First-principles data

When unstrained KHF2 (I4/mcm) is measured, the volume is 13.68 Å³/atom (diffraction). With DFT (LDA), we obtain for KHF2 (I4/mcm) (+1.5% uniaxial strain along [100]) an average volume per atom of 12.2 Å³ per atom. Calculations on CoCuSn2 (P-3m1, No. 164) (-0.8% biaxial strain parallel to (11-20)) with PET-OMat-S (machine-learned potential) yield an average volume per atom of 18.0 Å³ per atom.